Computed values

TiCuSn in P63mc, +4.5% shear strain between [1-100] and [11-20]; PBE; DOS near E_F (about ±0.2 eV) 0.534 states/eV per atom
cubic AgCl₆CsInRb in F4̄3m; LDA; formation enthalpy -1.78 eV atom⁻¹
alpha-LiFeO2-type InLiO₂; PBEsol; effective mass of electrons 0.29 m_e
Sr3IrCrO6 in R-3c; r²SCAN; magnetic moment per atom 0.00 μB per atom
cubic SiV in F4̄3m; r²SCAN (remark: doubtful: it includes the strain energy of another functional's geometry); energy relative to the Cmmm phase 1286 meV atom⁻¹
tetragonal Fe₂Pd₃Pt₃ in P4mm; MACE-MPA-0 (machine-learned potential) (remark: without LO-TO splitting); highest optical phonon frequency at Γ 206 cm⁻¹
BaSrZr2O6 in Amm2; r²SCAN (remark: doubtful); hole effective mass (harmonic mean over directions) 1.321 m_e
rhombohedral Ge₂Pb₂Sn in R3m; PET-OMAD-S (machine-learned potential); G_H 11.63 GPa; VRH Young's modulus 31.73 GPa; elastic stiffness coefficient c11 51.87 GPa; elastic stiffness coefficient c12 29.97 GPa; elastic stiffness coefficient c13 31.34 GPa; elastic stiffness coefficient c33 64.77 GPa
GeSb2Se4, sheet; PBE+D2 (remark: doubtful: it includes the strain energy of another functional's geometry); formation enthalpy -0.19 eV atom⁻¹
greenockite (CdS), sheared by +6.75% between the [0001] and [11̄00] axes; r²SCAN (remark: without LO-TO splitting); highest optical phonon frequency at Γ 296 cm⁻¹ [measured: CdS (F-43m): highest zone-centre phonon 246 cm⁻¹ (film, 4.1 nm, 100 K, in situ resonant Raman)]
hexagonal SSeW in P6̄m2, (0001) plane strained biaxially by +1.5%; GFN1-xTB (tight binding); strain-induced change in total energy 5.356 meV atom⁻¹; mean biaxial stress (tension positive) 3.115 GPa
CaF2-type NiSi₂, [001] axis strained uniaxially by +1.2%; PBEsol; ρ_calc 4.864 g/cm3; ⟨d_NN⟩ 2.335 Å; minimum distance from Si to its nearest neighbors 2.335 Å; longest Si–X distance (X = first-shell neighbor) 2.335 Å; average strain perpendicular to the loading direction -0.499 % [measured: unstrained NiSi2 (cubic, Fm-3m): density 4.89 g/cm³]